Calculated properties

Ge₄S₂SeTe (space group Cm), (010) surface, film thickness 9.9 Å
functional: HSE06@PBE
calculated band gap: 1.1 eV

Ga₂SeS (space group P3̄m1)
functional: HSEsol
calculated band gap: 1.9 eV

GaP (gallium phosphide), (110) surface slab, around 12 angstroms thick, outermost phosphorus swapped out for arsenic
functional: PBE
calculated band gap: 1.1 eV

SnCdNa₂Se₄ (space group C2/m), (010) surface, film thickness 4.0 Å
functional: PBE0@PBE
calculated band gap: 3.6 eV

Cu3Au-type Ir₃Sc, (111) surface, film thickness 4.5 Å
functional: r2SCAN
calculated band gap: 0.0 eV

CuNi (space group P6̄m2), (112̄0) surface, film thickness 3.7 Å
functional: PBE
calculated band gap: 0.0 eV

tetragonal hafnium dihydride, (100) surface, film thickness 8.7 Å
functional: PBE+SOC
calculated band gap: 0.0 eV

AlGaInP₃ (space group Cm)
functional: r2SCAN
calculated band gap: 1.8 eV

o-silicon phosphide, two-dimensional crystal, 2 monolayers
functional: HSE06
calculated band gap: 2.2 eV
lab value: bulk SiP (Cmc21): band gap = 1.71 eV

rutile TiO2 (space group P42/mnm), (001) surface, 7.4 Å film
functional: PBE
calculated band gap: 1.6 eV
lab value: bulk TiO2 (rutile, P42/mnm): band gap = 3.03 eV (direct forbidden)

zincblende beryllium sulfide (space group F4̄3m), (110) surface, film thickness 15.5 Å
functional: HSE06@PBE
calculated band gap: 3.8 eV
lab value: bulk BeS (F-43m): band gap = 5.5 eV

NbTaLi₂O₆ (space group R3̄), (112̄0) surface, film thickness 7.8 Å
functional: PBEsol
calculated band gap: 2.6 eV

GeSiO₄ (space group P4̄2₁m), (001) surface, film thickness 11.2 Å
functional: PBEsol
calculated band gap: 1.0 eV

AlInSb₂ (space group P3m1), (112̄0) surface, film thickness 6.7 Å
functional: PBE0@PBE
calculated band gap: 1.7 eV

GaIn₂ScO₆ (space group R3)
functional: PBE0
calculated band gap: 4.7 eV

LiTaO₃ (lithium tantalate) (space group Cmcm), (010) surface, film thickness 11.3 Å
functional: PW91
calculated band gap: 0.0 eV
lab value: bulk LiTaO3 (R3c): band gap = 4.7 eV

WTaGeSi₃ (space group Amm2), (010) surface, film thickness 4.6 Å
functional: PBEsol
calculated band gap: 0.0 eV

wurtzite lithium chloride, (112̄0) surface, film thickness 9.8 Å
functional: vdW-DF-cx
calculated band gap: 5.9 eV
lab value: bulk LiCl (Fm-3m): band gap = 9.4 eV

AlGaN₂ (space group R3m), (112̄0) surface, film thickness 4.7 Å
functional: PBE0@PBE
calculated band gap: 3.3 eV

HfPt2S6 (space group P-31m), sheet, 1 layer
functional: SCAN
calculated band gap: 1.9 eV

PbLiOI (space group C2/m), (010) surface, film thickness 6.1 Å
functional: PBE
calculated band gap: 2.8 eV

θ-alumina
functional: LDA
calculated band gap: 4.4 eV
lab value: band gap = 7.4 eV (θ)

ZnTe (zinc telluride), (110) surface, film thickness 12.7 Å
functional: HSE06@PBE
calculated band gap: 2.6 eV
lab value: bulk ZnTe (F-43m): band gap = 2.26 eV (bulk)

orthorhombic thallium iodide, two-dimensional crystal, 2 monolayers
functional: HSE06@PBE
calculated band gap: 2.9 eV
lab value: bulk TlI (Cmcm): band gap = 2.79 eV

Cd₄S₃Se (space group P3m1), (112̄0) surface, film thickness 10.6 Å
functional: AM05
calculated band gap: 1.7 eV

CdSe (cadmium selenide), (101̄0) surface slab, around 11 angstroms thick, outermost selenium swapped out for sulfur
functional: LDA
calculated band gap: 1.1 eV

NbZrPb₂O₆ (space group P4/m)
functional: PBEsol
calculated band gap: 0.0 eV

SbInSeTe₂ (space group R3m), two-dimensional crystal, 3 monolayers
functional: PBEsol+D3(BJ)
calculated band gap: 0.0 eV

Ir3Rh (space group I4/mmm), (100) surface, 7.6 Å film
functional: PBE
calculated band gap: 0.0 eV

AlInAs₂ (space group P3m1), (112̄0) surface, film thickness 8.3 Å
functional: r2SCAN
calculated band gap: 1.8 eV

InTe (indium monotelluride), (001) surface slab, around 9 angstroms thick, outermost indium swapped out for gallium
functional: AM05
calculated band gap: 0.0 eV

V₂CrTiO₈ (space group C2/m)
functional: LDA
calculated band gap: 0.0 eV